Simulation summary

| Compound | Space group | Case | Method | Calculated band-gap energy [eV] | measured |
|---|---|---|---|---|---|
| delafossite copper(I) aluminate | R3̄m, #166 | - | r²SCAN | 2.24 | - |
| InSbTe₃ | R3m, #160 | - | HSE06 | 0.31 | - |
| rock-salt LiBr | Fm-3m | - | HSE06 | 6.21 | band gap 7.6 eV |
| beta-trisilicon tetranitride | P6₃/m, #176 | - | HSE06 | 5.77 | Si3N4 (amorphous): band gap 5.0 eV (approximate value) |
| LaMn2Si2 | I4/mmm | - | r²SCAN | 0.00 | - |
| suanite (dimagnesium diborate) | - | - | r²SCAN | 6.07 | - |
| Y4Zr3O12 | P-1 | - | HSE06 | 5.83 | - |
| Cs₂K₄Zn₂O₅ | P4₂/mnm, #136 | spin polarisation off | r2SCAN+rVV10 | 2.12 | - |